[HSE06] MgLu2HfO6 (R-3) (remark: doubtful: two programs disagree under PBEsol): calculated smallest direct gap = 6.021 eV
[PBEsol] AlSiCN (P3m1): calculated band gap = 3.3 eV
[HSE06] magnesium zirconate (R3̄): calculated smallest direct gap = 6.270 eV
[r2SCAN+D3(BJ)] SiP (R-3m), +2% biaxial strain in the (0001) plane: volume = 21 Å³ per atom; vs measured: unstrained SiP (Cmc21): volume = 20.64 Å³/atom (293 K, diffraction)